DFT results

r2SCAN+rVV10 gives S4 Sn3 Sr1 [#6] a calculated bandgap energy of 1.30 eV.

HSE06 gives LaCeO2S [P3m1] a calculated bandgap energy of 2.68 eV.

HSE06 gives Hg1 Te2 Zn1 [#160] a calculated bandgap energy of 0.85 eV.

r2SCAN+U gives Na1 Ni2 Np1 O6 [#146] a calculated bandgap energy of 0.88 eV.

r2SCAN predicts that A15 Zr3Sn [Pm-3n] has a calculated bandgap energy of 0.00 eV. Experiment gives it a band gap of 0 eV (A15, a metal, no gap).

HSE06 predicts that K1 Mg2 N4 Re1 [#31] has a calculated bandgap energy of 3.52 eV.

r2SCAN gives Ta3 V8 Zr1 [#156] a calculated bandgap energy of 0.00 eV.

HSE06 gives F10 Mn4 Zn1 [#166] a calculated bandgap energy of 4.91 eV.

HSE06 predicts that Li4 Se8 Tm1 Y3 [#166] (remark: 4f levels left out) has a calculated bandgap energy of 2.40 eV.

HSE06 predicts that C$_{9}$H$_{8}$N$_{2}$O [#2] has a calculated bandgap energy of 3.33 eV.

HSE06 gives Li2 Ni1 O8 Sn3 [#166] a calculated bandgap energy of 3.54 eV.

HSE06 gives In1 Sn1 Y1 [#63] a calculated bandgap energy of 0.00 eV.

r2SCAN gives Co1 In1 S3 Zr1 [#63] a calculated bandgap energy of 0.55 eV.

HSE06 predicts that anatase (titanium dioxide) has a calculated bandgap energy of 3.64 eV. When it is measured, the band gap is 3.4 eV.

HSE06 gives Ba1 Cu1 O8 Se2 [#2] a calculated bandgap energy of 4.19 eV.

HSE06 gives C$_{14}$H$_{14}$Br$_{2}$NbO$_{4}$ [#15] a calculated bandgap energy of 2.08 eV.

r2SCAN gives Ge1 Mn2 Ni2 Si1 [#26] a calculated bandgap energy of 0.00 eV.

HSE06 gives Pb1 Sr2 Te3 [#71] a calculated bandgap energy of 2.20 eV.

HSE06 gives K2LiVCl6 [Fm-3m] a calculated bandgap energy of 2.91 eV.

HSE06 predicts that Sr2ErGaS5 [Cmc21] (remark: 4f levels left out) has a calculated bandgap energy of 2.88 eV.

HSE06 predicts that Ce1 Li4 S8 Y3 [#166] has a calculated bandgap energy of 2.54 eV.

HSE06 gives Mg2 Pd5 Sn1 [#55] a calculated bandgap energy of 0.00 eV.

HSE06 predicts that As1 Au2 P1 Sr2 [#187] has a calculated bandgap energy of 0.00 eV.

HSE06 gives In1 P1 S4 [#20] a calculated bandgap energy of 2.99 eV. Measurements on In1 P1 S4 (I-4) find a band gap of 3.44 eV.

HSE06 gives O6 Pb1 Pu1 Ti1 [#163] a calculated bandgap energy of 2.00 eV.

HSE06 predicts that Na1 O1 Rb1 [#129] has a calculated bandgap energy of 3.68 eV.

r2SCAN gives Au1 Co1 Se2 [#194] a calculated bandgap energy of 0.00 eV.

HSE06 predicts that Sr2OsO5 [Pnma] has a calculated bandgap energy of 1.16 eV.

HSE06 gives Ag2 Cl9 Pb1 Rb3 [#164] a calculated bandgap energy of 0.00 eV.

GW (G₀W₀@r2SCAN) gives Cr1 O6 Se1 Sr1 [#5] a calculated bandgap energy of 2.36 eV.

HSE06 predicts that Cl5 In1 Mn1 Sn1 [#15] has a calculated bandgap energy of 3.78 eV.

GW (G₀W₀@r2SCAN) gives 2H delafossite silver aluminate a calculated bandgap energy of 2.94 eV. Measurements on AgAlO2 (orthorhombic β, Pna21) find a band gap of 2.95 eV.